[PBEsol] trigonal AlGa3N4 (P3m1, #156): enthalpy of formation = -0.80 eV per atom
[LDA] monoclinic As2Sb2SeTe5 (Cm, #8): enthalpy of formation = -0.02 eV per atom
[LAK] tetragonal Ca2TiNbO6 (P4/mmm, #123) (remark: doubtful: it includes the strain energy of another functional's geometry): enthalpy of formation = -3.26 eV per atom
[PBE] tetragonal TiZrC2 (P4/mmm, #123): enthalpy of formation = -0.82 eV per atom
[PBE+rVV10L] monoclinic PtCu5 (C2/m, #12) (remark: doubtful: it includes the strain energy of another functional's geometry): enthalpy of formation = -0.08 eV per atom
[LDA] trigonal Al6N5As (P3m1, #156) (remark: doubtful: it includes the strain energy of another functional's geometry): enthalpy of formation = -1.30 eV per atom
[PBEsol] CrRh3 (Pm-3m): enthalpy of formation = -0.12 eV per atom
[SevenNet-0 (machine-learned potential)] monoclinic potassium niobate (C2/m, #12): enthalpy of formation = -2.40 eV per atom; vs experiment: KNbO3 (orthorhombic perovskite, Amm2): formation enthalpy = -1336 kJ/mol, or -2.769 eV/atom (powder, 298 K, oxide melt solution calorimetry with thermochemical cycle)
[PET-OMat-S (machine-learned potential)] rhombohedral RuCu2Al (R-3m, #166): enthalpy of formation = -0.16 eV per atom
[PBE] Ge3Si2C3 (Amm2): enthalpy of formation = 0.66 eV per atom
[LDA] ScSbSe2Te (R3m): enthalpy of formation = -0.86 eV per atom
[rev-vdW-DF2] tetragonal Fe3Pt2Ni3 (P4mm, #99): enthalpy of formation = -0.12 eV per atom
[SevenNet-0 (machine-learned potential)] SnSi2 (I4/mmm): enthalpy of formation = 0.31 eV per atom
[PBEsol] tetragonal Sr2HfZrO6 (P4/mcc, #124): enthalpy of formation = -3.46 eV per atom
[PBE] SrMnOsO4 (I4mm) (remark: doubtful: it includes the strain energy of another functional's geometry): enthalpy of formation = -1.50 eV per atom
[PBE] tetragonal RbSrInP2 (P-4m2, #115): enthalpy of formation = -0.53 eV per atom